Calculated properties

formula	symmetry	system	expt.	method	remark	result
Y2HfSiO7	Cm	-	-	DFT (LDA)	-	lattice constant a 6.742 Å; lattice constant b 9.065 Å; lattice constant c 5.123 Å; density 5.357 g/cm³; mean distance to the nearest neighbour 1.840 Å; mean distance from Hf to its 4 nearest neighbours 1.942 Å
tetragonal YPbPS	#123	(110) facet, 8.7 Å film	-	rev-vdW-DF2	-	electron affinity 3.38 eV
rhombohedral MgScGaO4	#160	(11-20) facet, 4.9 Å film	-	DFT (r2SCAN)	-	mean distance to the nearest neighbour 1.934 Å; distance between the film's outermost nuclei 3.491 Å; shortest distance between two atoms 1.860 Å
orthorhombic MgZnSnO4	#74	-	-	r2SCAN+D3(BJ)-ATM	-	bulk modulus 169 GPa
orthorhombic MgZn2O3	#44	(010) facet, 14.7 Å film	-	rigid-ion Morse (force field)	-	surface energy 1.28 J/m2
monoclinic SnGeSb4Te8	#12	sheet, 1 layer	-	HSEsol	-	electron affinity 4.25 eV
D019 Ti3In	-	-	-	DFT-PBEsol	-	volume 17.4 Å³/atom
AlGa2As3	P3m1	(11-20) surface, 6.0 Å film	-	DFT (r2SCAN)	-	ionization potential 5.40 eV
monoclinic Ba2As2Se5	#4	-	band gap = 1.45 eV (monoclinic Ba2As2Se5 type, powder, diffuse reflectance)	SCAN	-	computed widest gap near the Fermi level 1.213 eV; computed gap between filled and empty levels 1.213 eV
alpha-GeTe	R3m	(11-20) surface, 12.5 Å film	-	BLYP	-	ionization potential 4.38 eV
tetragonal chromium nitride (CrN)	#139	neutral vacancy on the nitrogen sublattice (V_N), 32-atom cell	-	DFT (LDA)	-	mean outward shift of the defect site's first shell of neighbours -0.070 Å; largest shift of a host atom 0.084 Å
Zn4Se3S	P-43m	-	-	Stillinger-Weber (force field)	-	volume 22.1 Å³/atom
orthorhombic In2SeS	#31	-	-	DFT (LDA)	-	hole mass (harmonic mean over directions) 0.244 m_e; highest zone-centre vibration of the computed cell 296.4 cm⁻¹
tetragonal Hf3C2N	#139	substitutional zirconium impurity at the hafnium site (Zr_Hf) (next to 2 C and 4 N), 1 in 15	-	DFT-PBEsol	-	density of states within about 0.4 eV of the Fermi level 0.200 states/eV per atom
trigonal W4Se5Te3	#156	substitutional niobium impurity at the tungsten site (Nb_W) (site 2 of 4), 1 in 12	-	PBE+D3(BJ)	doubtful: the moment doesn't fit the electron count, so bands are partly filled on this k-mesh	net spin moment of the cell 0.500 μB; largest spin moment on one atom 0.085 μB
monoclinic HfTiSi2	#11	(010) facet, 3.7 Å film	-	DFT-PBE	-	mean distance to the nearest neighbour 2.547 Å; distance between the film's outermost nuclei 2.152 Å; shortest distance between two atoms 2.421 Å